Relaxed structures from a DFT study of Na on Zn's site in ZnS (F-43m)

They can include metastable forms and reference structures, such as a clean host or a free molecule. Learned potentials proposed many of the starting structures, and made any amorphous part.

A periodic cell (NaS27Zn26, charge -1), relaxed in r2SCAN:
54
Lattice="-8.0852 0 8.0852 0 8.0852 8.0852 -8.0852 8.0852 0" pbc="T T T"
S -4.045 4.033 4.041
S -6.738 6.725 4.038
S -9.439 9.425 4.038
Zn -5.396 5.391 5.391
Zn -8.089 8.082 5.379
Zn -10.78 10.774 5.391
S -6.731 4.03 6.735
S -9.437 6.726 6.734
S -4.042 6.723 6.737
S -12.133 9.425 6.732
S -6.737 9.422 6.734
S -9.436 12.119 6.734
Zn -8.088 5.376 8.082
Zn -10.791 8.083 8.082
Zn -5.385 8.082 8.086
Zn -13.475 10.778 8.105
Zn -8.087 10.783 8.084
Zn -10.79 13.463 8.106
Na -8.079 16.139 8.089
S -9.436 4.03 9.439
S -12.131 6.724 9.432
S -6.738 6.723 9.433
S -9.436 9.422 9.434
S -4.041 9.425 9.436
S -12.13 12.114 9.432
S -6.736 12.12 9.434
S -14.721 9.529 9.533
S -9.548 14.704 9.546
Zn -10.78 5.391 10.775
Zn -13.476 8.104 10.779
Zn -8.085 8.082 10.786
Zn -16.15 10.777 10.779
Zn -10.79 10.782 10.787
Zn -5.396 10.773 10.775
Zn -13.47 13.462 10.786
Zn -8.108 13.463 10.788
Zn -10.79 16.147 10.786
S -9.434 6.723 12.129
S -12.129 9.42 12.127
S -6.734 9.425 12.129
S -14.824 12.113 12.124
S -9.433 12.112 12.13
S -12.127 14.811 12.127
Zn -10.786 8.096 13.469
Zn -13.469 10.783 13.465
Zn -8.103 10.78 13.473
Zn -16.15 13.463 13.466
Zn -10.788 13.461 13.467
Zn -13.47 16.147 13.465
S -9.539 9.527 14.717
S -14.707 14.703 14.708
S -12.125 12.112 14.823
Zn -13.467 13.462 16.148
Zn -10.783 10.78 16.152

A periodic cell (NaS27Zn26, charge +1), relaxed in r2SCAN:
54
Lattice="-8.0852 0 8.0852 0 8.0852 8.0852 -8.0852 8.0852 0" pbc="T T T"
Zn -5.372 2.72 2.714
Zn -5.211 7.827 2.874
S -4.041 4.117 4.043
S -6.816 6.764 4.01
S -9.457 9.468 4.003
Zn -2.884 7.83 5.201
Zn -8.023 13.343 5.325
Zn -2.711 2.726 5.373
Zn -5.35 5.523 5.354
Zn -8.133 8.161 5.38
Zn -5.412 10.762 5.411
Zn -7.934 2.797 5.457
S -6.692 4.28 6.696
S -9.471 6.785 6.699
S -6.743 9.425 6.744
S -12.166 9.469 6.712
S -9.437 12.122 6.736
S -4.004 6.766 6.82
S -8.843 1.65 7.33
Zn -5.468 2.787 7.939
Zn -10.79 8.162 8.037
Zn -5.328 13.344 8.031
Na -8.16 15.425 8.009
Zn -8.087 5.55 8.084
Zn -5.382 8.162 8.132
Zn -8.085 10.793 8.085
Zn -10.714 2.798 8.239
Zn -10.845 13.344 8.151
S -7.343 1.621 8.826
S -12.161 6.764 9.353
S -9.427 9.425 9.427
S -12.233 11.988 9.446
S -6.729 12.114 9.44
S -9.473 4.279 9.48
S -6.699 6.784 9.471
S -4.001 9.465 9.46
S -9.687 14.532 9.698
Zn -8.229 2.787 10.704
Zn -10.817 5.523 10.819
Zn -8.039 8.161 10.788
Zn -10.759 10.763 10.758
Zn -8.137 13.344 10.842
Zn -13.47 13.461 10.786
Zn -10.816 16.151 10.82
S -14.808 11.989 12.024
S -12.132 9.397 12.123
S -12.127 14.785 12.129
S -9.351 6.766 12.166
S -6.711 9.465 12.17
S -9.446 11.991 12.229
Zn -13.437 16.152 13.439
Zn -10.787 13.46 13.468
S -14.559 14.53 14.566
S -12.026 11.99 14.809

A periodic cell (NaS64Zn63, charge -1), relaxed in r2SCAN:
128
Lattice="-10.7802 0 10.7802 0 10.7802 10.7802 -10.7802 10.7802 0" pbc="T T T"
Zn -5.389 5.39 0.003
S -4.043 4.043 4.043
S -6.738 6.737 4.042
S -9.431 9.428 4.04
S -12.133 12.131 4.04
Zn -5.39 0.005 5.39
Zn -2.691 2.693 5.385
Zn -10.777 5.391 5.391
Zn -5.391 5.393 5.389
Zn -0.003 5.391 5.389
Zn -8.092 8.093 5.385
Zn -10.782 10.783 5.374
Zn -5.39 10.778 5.39
S -6.737 4.043 6.737
S -9.43 6.736 6.736
S -4.043 6.737 6.737
S -12.128 9.432 6.735
S -6.737 9.429 6.737
S -14.824 12.13 6.737
S -9.434 12.126 6.735
S -12.131 14.823 6.737
Zn -5.395 2.693 8.089
Zn -8.09 5.389 8.089
Zn -2.69 5.397 8.09
Zn -10.784 8.084 8.081
Zn -5.386 8.093 8.09
Zn -13.479 10.779 8.081
Zn -8.082 10.785 8.082
Zn -10.778 13.48 8.082
S -9.428 4.041 9.428
S -12.127 6.734 9.433
S -6.736 6.736 9.43
S -14.825 9.432 9.432
S -9.432 9.431 9.433
S -4.041 9.428 9.431
S -17.52 12.131 9.427
S -12.128 12.127 9.432
S -6.735 12.126 9.434
S -14.823 14.823 9.429
S -9.433 14.824 9.433
S -12.132 17.519 9.429
Zn -10.78 5.377 10.78
Zn -5.391 5.391 10.777
Zn -13.479 8.084 10.777
Zn -8.082 8.084 10.783
Zn -16.186 10.783 10.778
Zn -10.78 10.783 10.78
Zn -5.375 10.782 10.781
Zn -18.851 13.493 10.803
Zn -13.478 13.48 10.783
Zn -8.083 13.48 10.777
Zn -10.781 16.187 10.779
Zn -13.492 18.851 10.805
Na -10.778 21.553 10.78
S -12.132 4.041 12.132
S -14.824 6.736 12.13
S -9.432 6.734 12.128
S -17.52 9.428 12.13
S -12.127 9.431 12.128
S -6.735 9.431 12.129
S -14.825 12.126 12.127
S -9.432 12.127 12.128
S -4.04 12.131 12.133
S -17.494 14.845 12.132
S -12.127 14.824 12.127
S -6.737 14.823 12.131
S -14.847 17.492 12.133
S -9.43 17.52 12.131
S -20.091 12.251 12.249
S -12.253 20.088 12.253
Zn -13.471 5.389 13.47
Zn -16.175 8.093 13.469
Zn -10.777 8.084 13.478
Zn -18.851 10.806 13.489
Zn -13.478 10.785 13.478
Zn -8.082 10.779 13.478
Zn -21.537 13.492 13.489
Zn -16.175 13.48 13.479
Zn -10.783 13.48 13.478
Zn -5.386 13.473 13.47
Zn -18.862 16.166 13.479
Zn -13.48 16.175 13.48
Zn -8.091 16.177 13.469
Zn -16.166 18.861 13.48
Zn -10.806 18.851 13.491
Zn -13.492 21.538 13.491
S -12.13 6.736 14.824
S -14.824 9.429 14.823
S -9.432 9.431 14.825
S -17.494 12.13 14.846
S -12.126 12.126 14.825
S -6.736 12.13 14.824
S -20.208 14.845 14.846
S -14.823 14.82 14.824
S -9.43 14.823 14.823
S -17.517 17.514 14.824
S -12.133 17.492 14.847
S -14.847 20.206 14.847
Zn -13.47 8.093 16.174
Zn -10.779 10.782 16.185
Zn -18.861 13.48 16.165
Zn -13.479 13.48 16.176
Zn -8.09 13.473 16.174
Zn -16.17 16.17 16.17
Zn -18.861 18.861 16.174
Zn -13.48 18.861 16.166
S -12.13 9.428 17.519
S -14.845 12.13 17.495
S -9.427 12.131 17.52
S -17.517 14.82 17.517
S -12.132 14.844 17.495
S -20.208 17.492 17.494
S -14.822 17.514 17.517
S -17.493 20.206 17.493
Zn -21.536 18.851 18.849
Zn -18.849 21.538 18.848
Zn -13.489 10.805 18.852
Zn -16.165 13.479 18.861
Zn -10.804 13.491 18.853
Zn -18.86 16.175 18.86
Zn -13.478 16.166 18.862
Zn -16.174 18.861 18.86
S -12.248 12.248 20.093
S -20.086 20.087 20.086
S -14.845 14.844 20.209
S -17.493 17.492 20.208
Zn -13.488 13.491 21.536
Zn -18.849 18.851 21.535

A periodic cell (NaS64Zn63, charge +1), relaxed in r2SCAN:
128
Lattice="-10.7802 0 10.7802 0 10.7802 10.7802 -10.7802 10.7802 0" pbc="T T T"
Zn -2.659 2.804 0.167
Zn -0.158 2.78 2.636
Zn -5.388 2.698 2.717
Zn -8.075 5.38 2.705
Zn -2.769 5.514 2.776
Zn -7.834 10.438 2.946
S -6.741 6.761 4.039
S -9.501 9.406 4.037
S -12.152 12.136 4.017
S -4.053 4.066 4.056
Zn -10.788 16.088 5.335
Zn -8.063 2.698 5.393
Zn -2.714 2.698 5.389
Zn -5.388 5.419 5.392
Zn -8.097 8.091 5.393
Zn -10.822 10.813 5.393
Zn -5.39 10.769 5.39
Zn -8.124 13.447 5.394
S -6.724 4.066 6.728
S -9.448 6.763 6.71
S -4.034 6.761 6.747
S -12.147 9.428 6.715
S -6.736 9.435 6.741
S -14.83 12.123 6.73
S -9.447 12.108 6.744
S -12.139 14.805 6.734
Zn -2.944 10.441 7.836
Zn -8.004 5.514 8.011
Zn -10.698 18.713 8.026
Zn -5.391 2.698 8.066
Zn -10.613 2.804 8.121
Zn -13.459 5.368 8.101
Zn -2.699 5.383 8.081
Zn -10.789 8.11 8.07
Zn -5.387 8.093 8.102
Zn -13.488 10.774 8.072
Zn -8.095 10.775 8.097
Zn -5.395 13.446 8.123
Zn -10.796 13.468 8.092
Zn -8.064 16.104 8.069
S -9.369 4.266 9.375
S -12.147 6.772 9.413
S -14.845 9.429 9.413
S -9.434 9.426 9.436
S -17.544 12.136 9.409
S -12.134 12.107 9.427
S -6.741 12.107 9.45
S -14.827 14.805 9.422
S -9.433 14.796 9.435
S -12.125 17.501 9.436
S -6.705 6.766 9.453
S -4.026 9.404 9.509
S -11.548 1.678 10.013
Zn -8.144 2.78 10.621
Zn -16.168 10.813 10.738
Zn -8.027 18.722 10.72
Na -10.892 20.815 10.668
Zn -10.78 5.493 10.781
Zn -13.49 8.11 10.772
Zn -8.07 8.11 10.791
Zn -10.779 10.782 10.781
Zn -5.39 10.812 10.823
Zn -13.469 13.468 10.765
Zn -8.09 13.468 10.798
Zn -16.225 16.087 10.773
Zn -10.778 16.146 10.782
Zn -5.34 16.094 10.79
Zn -13.534 18.713 10.864
S -10.044 1.624 11.515
S -14.85 6.763 12.112
S -9.411 6.771 12.149
S -17.523 9.406 12.059
S -12.124 9.426 12.126
S -6.713 9.429 12.149
S -14.816 12.108 12.113
S -9.424 12.107 12.136
S -17.592 14.731 12.11
S -12.125 14.796 12.128
S -6.73 14.803 12.141
S -9.428 17.493 12.132
S -12.186 4.266 12.192
S -4.015 12.136 12.155
S -14.91 17.382 12.161
S -12.392 19.938 12.405
Zn -16.167 13.447 13.436
Zn -8.101 5.363 13.459
Zn -16.168 8.091 13.463
Zn -10.77 8.11 13.491
Zn -13.464 10.775 13.465
Zn -8.07 10.774 13.49
Zn -10.763 13.468 13.471
Zn -13.492 16.104 13.496
Zn -10.839 18.723 13.533
Zn -16.179 18.821 13.493
Zn -13.547 21.52 13.55
S -20.23 14.731 14.749
S -14.819 9.435 14.824
S -9.412 9.429 14.847
S -17.533 12.103 14.808
S -12.111 12.107 14.819
S -6.727 12.122 14.833
S -14.839 14.744 14.839
S -9.419 14.803 14.831
S -17.525 17.45 14.816
S -12.107 6.766 14.856
S -12.154 17.389 14.905
S -14.873 20.159 14.874
Zn -13.459 8.093 16.173
Zn -10.738 10.812 16.17
Zn -13.437 13.446 16.165
Zn -16.17 16.127 16.171
Zn -10.77 16.094 16.22
Zn -18.848 18.821 16.162
Zn -13.489 18.82 16.177
Zn -16.169 21.544 16.172
S -20.179 17.382 17.431
S -12.051 9.404 17.534
S -14.807 12.104 17.534
S -9.406 12.136 17.545
S -17.502 14.744 17.502
S -14.816 17.453 17.524
S -17.466 20.158 17.467
S -12.114 14.742 17.583
Zn -18.791 21.52 18.793
Zn -16.163 18.82 18.851
S -19.936 19.938 19.948
S -14.758 14.742 20.227
S -17.435 17.389 20.186

A periodic cell (NaS27Zn26, charge +1), relaxed in HSE06:
54
Lattice="-8.0852 0 8.0852 0 8.0852 8.0852 -8.0852 8.0852 0" pbc="T T T"
Zn -2.636 2.79 0.154
Zn -5.367 2.73 2.719
Zn -5.217 7.832 2.868
S -4.041 4.131 4.045
S -6.819 6.757 4.013
S -9.466 9.471 4.009
Zn -2.879 7.836 5.207
Zn -8.018 13.337 5.321
Zn -2.714 2.736 5.372
Zn -5.358 5.517 5.364
Zn -8.132 8.161 5.378
Zn -5.419 10.764 5.419
Zn -7.934 2.789 5.45
S -6.706 4.266 6.708
S -9.47 6.793 6.701
S -12.163 9.469 6.703
S -9.438 12.13 6.732
S -4.003 6.759 6.824
S -6.752 9.424 6.752
S -8.835 1.654 7.338
Zn -5.463 2.778 7.936
Zn -10.793 8.162 8.038
Zn -5.327 13.341 8.032
Na -8.166 15.414 8.004
Zn -8.085 5.556 8.084
Zn -5.378 8.161 8.13
Zn -8.086 10.803 8.084
Zn -10.85 13.336 8.153
S -7.346 1.618 8.82
S -12.157 6.758 9.35
S -9.417 9.423 9.419
S -6.727 12.118 9.443
S -9.462 4.266 9.465
S -6.7 6.793 9.47
S -4.005 9.465 9.47
S -12.239 11.988 9.453
S -9.686 14.531 9.694
Zn -8.233 2.777 10.705
Zn -10.807 5.517 10.811
Zn -8.04 8.161 10.793
Zn -10.751 10.764 10.751
Zn -8.137 13.342 10.843
Zn -13.473 13.467 10.785
Zn -10.813 16.152 10.819
S -14.805 11.987 12.017
S -12.133 9.412 12.123
S -12.127 14.786 12.128
S -9.348 6.758 12.167
S -6.701 9.466 12.165
S -9.449 11.996 12.231
Zn -13.438 16.151 13.44
Zn -10.785 13.466 13.47
S -14.562 14.532 14.569
S -12.023 11.995 14.807

A periodic cell (NaS27Zn26, charge -1), relaxed in HSE06:
54
Lattice="-8.0852 0 8.0852 0 8.0852 8.0852 -8.0852 8.0852 0" pbc="T T T"
S -4.045 4.033 4.041
S -6.738 6.725 4.038
S -9.439 9.425 4.038
Zn -5.396 5.391 5.391
Zn -8.089 8.082 5.379
Zn -10.78 10.774 5.391
S -6.731 4.03 6.735
S -9.437 6.726 6.734
S -4.042 6.723 6.737
S -12.133 9.425 6.732
S -6.737 9.422 6.734
S -9.436 12.119 6.734
Zn -8.088 5.376 8.082
Zn -10.791 8.083 8.082
Zn -5.385 8.082 8.086
Zn -13.475 10.778 8.105
Zn -8.087 10.783 8.084
Zn -10.79 13.463 8.106
Na -8.079 16.139 8.089
S -9.436 4.03 9.439
S -12.131 6.724 9.432
S -6.738 6.723 9.433
S -9.436 9.422 9.434
S -4.041 9.425 9.436
S -12.13 12.114 9.432
S -6.736 12.12 9.434
S -14.721 9.529 9.533
S -9.548 14.704 9.546
Zn -10.78 5.391 10.775
Zn -13.476 8.104 10.779
Zn -8.085 8.082 10.786
Zn -16.15 10.777 10.779
Zn -10.79 10.782 10.787
Zn -5.396 10.773 10.775
Zn -13.47 13.462 10.786
Zn -8.108 13.463 10.788
Zn -10.79 16.147 10.786
S -9.434 6.723 12.129
S -12.129 9.42 12.127
S -6.734 9.425 12.129
S -14.824 12.113 12.124
S -9.433 12.112 12.13
S -12.127 14.811 12.127
Zn -10.786 8.096 13.469
Zn -13.469 10.783 13.465
Zn -8.103 10.78 13.473
Zn -16.15 13.463 13.466
Zn -10.788 13.461 13.467
Zn -13.47 16.147 13.465
S -9.539 9.527 14.717
S -14.707 14.703 14.708
S -12.125 12.112 14.823
Zn -13.467 13.462 16.148
Zn -10.783 10.78 16.152

A periodic cell (NaS27Zn26, net moment 1 μB), relaxed in HSE06:
54
Lattice="-8.0852 0 8.0852 0 8.0852 8.0852 -8.0852 8.0852 0" pbc="T T T"
Zn -2.714 0.035 2.714
Zn -5.396 2.705 2.691
Zn -8.091 5.371 2.733
S -4.046 4.038 4.038
S -6.733 6.727 4.043
S -9.433 9.439 4.047
Zn -5.37 0.035 5.371
Zn -2.696 2.71 5.389
Zn -10.772 5.385 5.399
Zn -5.393 5.391 5.392
Zn -8.086 8.084 5.38
S -6.737 4.035 6.731
S -9.428 6.734 6.742
S -4.047 6.732 6.734
S -12.122 9.439 6.738
S -6.744 9.425 6.736
S -9.429 12.127 6.74
Zn -5.408 2.695 8.099
Zn -13.437 5.371 8.08
Zn -8.086 5.378 8.085
Zn -2.736 5.367 8.084
Zn -10.79 8.083 8.085
Zn -5.387 8.089 8.082
Zn -8.084 10.784 8.087
Na -8.087 16.057 8.082
S -9.439 4.034 9.434
S -12.127 6.727 9.438
S -6.742 6.737 9.428
S -9.434 9.425 9.427
S -4.047 9.436 9.433
S -12.139 12.102 9.441
S -6.739 12.137 9.431
S -14.748 9.496 9.506
S -9.599 14.665 9.592
Zn -8.07 2.695 10.762
Zn -10.777 5.392 10.778
Zn -5.402 5.382 10.768
Zn -13.477 8.105 10.778
Zn -8.088 8.088 10.783
Zn -10.787 10.77 10.788
S -9.436 6.733 12.125
S -12.13 9.419 12.125
S -6.738 9.434 12.125
S -14.814 12.101 12.117
S -9.441 12.107 12.14
S -12.13 14.8 12.126
Zn -8.085 5.366 13.433
Zn -10.782 8.106 13.474
Zn -13.467 10.769 13.468
Zn -8.105 10.776 13.49
S -9.507 9.492 14.748
S -14.662 14.664 14.656
S -12.116 12.106 14.814
Zn -10.766 10.775 16.151

A periodic cell (NaS27Zn26, net moment 1 μB), relaxed in HSE06:
54
Lattice="-8.0852 0 8.0852 0 8.0852 8.0852 -8.0852 8.0852 0" pbc="T T T"
Zn -2.716 0.04 2.71
Zn -5.398 2.718 2.693
Zn -8.104 5.382 2.732
Zn -2.698 5.393 2.696
S -6.741 6.735 4.044
S -4.053 4.049 4.051
S -9.441 9.433 4.058
Zn -5.363 0.072 5.36
Zn -2.695 2.719 5.394
Zn -10.781 5.381 5.404
Zn -5.404 5.402 5.4
Zn -8.089 8.083 5.392
Zn -5.388 10.771 5.385
S -6.741 4.039 6.739
S -9.442 6.736 6.746
S -4.047 6.736 6.739
S -6.747 9.431 6.745
S -12.125 9.451 6.743
S -9.433 12.145 6.744
Na -8.041 16.014 8.041
Zn -5.416 2.701 8.115
Zn -13.418 5.351 8.095
Zn -8.092 5.384 8.087
Zn -2.735 5.383 8.1
Zn -10.791 8.091 8.09
Zn -5.396 8.082 8.086
Zn -8.091 10.791 8.088
S -9.439 4.038 9.439
S -12.129 6.733 9.439
S -6.749 6.735 9.44
S -9.438 9.436 9.436
S -4.061 9.435 9.437
S -12.143 12.113 9.443
S -6.745 12.145 9.432
S -14.763 9.483 9.497
S -9.586 14.698 9.583
Zn -8.083 2.676 10.758
Zn -5.406 5.382 10.777
Zn -13.482 8.112 10.783
Zn -8.093 8.092 10.788
Zn -10.794 10.782 10.792
S -9.439 6.733 12.128
S -12.129 9.424 12.129
S -6.744 9.45 12.124
S -14.82 12.089 12.104
S -9.444 12.113 12.142
S -12.132 14.804 12.131
Zn -8.096 5.351 13.415
Zn -10.784 8.111 13.48
Zn -8.118 10.784 13.499
S -14.608 14.623 14.607
S -9.499 9.482 14.762
S -12.107 12.088 14.819
Zn -10.76 10.762 16.166

A periodic cell (NaS27Zn26, charge +1), relaxed in DD-RSH-CAM:
54
Lattice="-8.0852 0 8.0852 0 8.0852 8.0852 -8.0852 8.0852 0" pbc="T T T"
Zn -5.367 2.734 2.719
Zn -5.25 7.868 2.835
S -4.041 4.138 4.043
S -6.823 6.773 4.014
S -9.465 9.477 4.005
Zn -2.847 7.87 5.239
Zn -2.713 2.742 5.371
Zn -5.355 5.533 5.362
Zn -8.136 8.165 5.38
Zn -5.411 10.766 5.411
Zn -7.933 2.78 5.462
S -6.701 4.271 6.706
S -9.471 6.788 6.699
S -6.743 9.429 6.745
S -12.164 9.478 6.705
S -9.435 12.133 6.737
S -4.005 6.776 6.83
S -8.835 1.603 7.338
Zn -5.477 2.766 7.939
Zn -10.79 8.164 8.034
Zn -5.315 13.341 8.034
Na -8.176 15.376 7.994
Zn -8.086 5.549 8.084
Zn -5.382 8.165 8.137
Zn -8.084 10.797 8.086
Zn -10.709 2.781 8.24
Zn -10.861 13.337 8.152
S -7.356 1.567 8.812
S -12.157 6.774 9.347
S -9.426 9.43 9.426
S -12.242 11.98 9.447
S -6.728 12.123 9.441
S -9.464 4.271 9.47
S -6.699 6.785 9.471
S -4.002 9.473 9.469
S -9.685 14.532 9.694
Zn -8.229 2.765 10.693
Zn -10.808 5.533 10.815
Zn -8.034 8.164 10.788
Zn -10.759 10.766 10.759
Zn -13.47 13.46 10.785
Zn -10.814 16.153 10.82
Zn -8.134 13.34 10.855
S -14.808 11.982 12.014
S -12.132 9.403 12.124
S -12.128 14.781 12.128
S -9.34 6.776 12.166
S -6.703 9.472 12.168
S -9.447 11.987 12.237
Zn -16.106 13.336 13.396
Zn -13.436 16.154 13.441
Zn -10.786 13.46 13.469
S -14.562 14.531 14.569
S -12.018 11.986 14.808

A periodic cell (NaS27Zn26, charge -1), relaxed in DD-RSH-CAM with forces of up to 0.13 eV/Å left:
54
Lattice="-8.0852 0 8.0852 0 8.0852 8.0852 -8.0852 8.0852 0" pbc="T T T"
S -4.044 4.035 4.041
S -6.737 6.723 4.038
S -9.44 9.427 4.039
Zn -5.395 5.39 5.39
Zn -8.089 8.08 5.377
Zn -10.779 10.777 5.391
S -6.737 4.033 6.73
S -9.433 6.726 6.737
S -4.04 6.723 6.732
S -12.13 9.428 6.731
S -6.741 9.421 6.739
S -9.437 12.125 6.734
Zn -8.086 5.375 8.085
Zn -10.794 8.08 8.082
Zn -5.379 8.081 8.083
Zn -13.481 10.774 8.098
Zn -8.088 10.789 8.083
Zn -10.787 13.468 8.103
Na -8.084 16.142 8.084
S -9.44 4.032 9.434
S -12.132 6.723 9.434
S -6.738 6.731 9.433
S -9.432 9.421 9.429
S -4.043 9.426 9.44
S -12.13 12.111 9.429
S -6.737 12.125 9.434
S -14.744 9.507 9.512
S -9.523 14.725 9.519
Zn -10.779 5.39 10.776
Zn -13.479 8.098 10.777
Zn -8.088 8.08 10.792
Zn -16.157 10.774 10.774
Zn -10.787 10.778 10.788
Zn -5.396 10.777 10.775
Zn -13.471 13.461 10.784
Zn -8.107 13.468 10.783
Zn -10.782 16.147 10.779
S -9.438 6.723 12.131
S -12.128 9.415 12.128
S -6.731 9.425 12.128
S -14.826 12.111 12.125
S -9.429 12.112 12.132
S -12.13 14.816 12.126
Zn -10.777 8.099 13.479
Zn -13.468 10.778 13.468
Zn -8.103 10.768 13.479
Zn -16.154 13.467 13.469
Zn -10.788 13.462 13.467
Zn -13.476 16.147 13.474
S -9.51 9.503 14.745
S -14.736 14.723 14.731
S -12.124 12.111 14.826
Zn -13.472 13.468 16.148
Zn -10.777 10.768 16.152

A periodic cell (NaS27Zn26, net moment 1 μB), relaxed in DD-RSH-CAM:
54
Lattice="-8.0852 0 8.0852 0 8.0852 8.0852 -8.0852 8.0852 0" pbc="T T T"
Zn -2.724 0.076 2.715
Zn -5.394 2.718 2.692
Zn -8.076 5.355 2.749
S -4.04 4.045 4.046
S -6.738 6.738 4.042
S -9.429 9.441 4.054
Zn -5.369 0.077 5.362
Zn -8.103 2.685 5.417
Zn -2.692 2.712 5.393
Zn -10.767 5.373 5.403
Zn -5.397 5.394 5.389
Zn -8.083 8.084 5.391
S -6.734 4.04 6.734
S -9.436 6.734 6.736
S -4.045 6.732 6.73
S -12.116 9.442 6.741
S -6.735 9.434 6.739
S -9.43 12.145 6.74
Zn -10.754 2.685 8.07
Zn -5.417 2.685 8.099
Zn -13.421 5.354 8.097
Zn -8.088 5.381 8.082
Zn -2.751 5.359 8.073
Zn -10.78 8.085 8.088
Zn -5.391 8.079 8.08
Zn -8.089 10.781 8.081
Na -8.086 16.023 8.083
S -9.435 4.042 9.436
S -12.127 6.738 9.433
S -6.739 6.731 9.432
S -9.431 9.434 9.435
S -4.061 9.446 9.425
S -12.148 12.103 9.438
S -6.747 12.137 9.425
S -14.768 9.469 9.487
S -9.614 14.659 9.614
Zn -8.071 2.684 10.752
Zn -10.781 5.393 10.774
Zn -5.404 5.378 10.765
Zn -13.475 8.109 10.78
Zn -8.09 8.079 10.781
Zn -10.791 10.772 10.787
S -9.439 6.731 12.126
S -12.127 9.427 12.129
S -6.745 9.447 12.11
S -14.817 12.103 12.107
S -9.441 12.099 12.145
S -12.127 14.804 12.129
Zn -8.095 5.358 13.418
Zn -10.781 8.107 13.474
Zn -13.469 10.773 13.464
S -14.639 14.657 14.642
S -9.49 9.47 14.767
S -12.111 12.1 14.815

A periodic cell (NaS27Zn26, net moment 1 μB), relaxed in DD-RSH-CAM:
54
Lattice="-8.0852 0 8.0852 0 8.0852 8.0852 -8.0852 8.0852 0" pbc="T T T"
Zn -2.669 2.667 0.001
Zn -5.317 5.337 0.032
Zn -2.717 0.044 2.711
Zn -5.399 2.723 2.691
Zn -0.003 2.666 2.667
Zn -8.105 5.384 2.737
Zn -2.7 5.392 2.698
S -6.74 6.737 4.045
S -4.053 4.05 4.051
S -9.443 9.435 4.063
Zn -0.031 5.336 5.314
Zn -5.353 0.112 5.351
Zn -2.693 2.723 5.396
Zn -10.775 5.378 5.41
Zn -5.403 5.401 5.4
Zn -8.088 8.081 5.392
Zn -5.39 10.765 5.387
S -6.74 4.041 6.739
S -9.441 6.738 6.747
S -4.048 6.737 6.738
S -6.748 9.431 6.746
S -12.119 9.461 6.753
S -9.433 12.15 6.75
Na -8.028 15.997 8.027
Zn -5.42 2.703 8.119
Zn -8.091 5.383 8.086
Zn -2.74 5.384 8.102
Zn -10.787 8.09 8.091
Zn -5.396 8.081 8.085
Zn -8.091 10.788 8.088
S -9.441 4.043 9.44
S -12.129 6.741 9.443
S -6.75 6.737 9.438
S -9.438 9.438 9.436
S -4.067 9.437 9.439
S -12.144 12.115 9.447
S -6.752 12.15 9.432
S -14.775 9.468 9.481
S -9.575 14.711 9.572
Zn -5.412 5.379 10.771
Zn -13.486 8.114 10.786
Zn -8.094 8.09 10.783
Zn -10.793 10.781 10.792
S -9.442 6.741 12.127
S -12.13 9.428 12.13
S -6.755 9.461 12.118
S -14.821 12.085 12.102
S -9.449 12.115 12.143
S -12.144 14.8 12.143
Zn -10.787 8.113 13.484
Zn -8.122 10.787 13.503
S -14.581 14.607 14.58
S -9.483 9.467 14.775
S -12.106 12.085 14.82
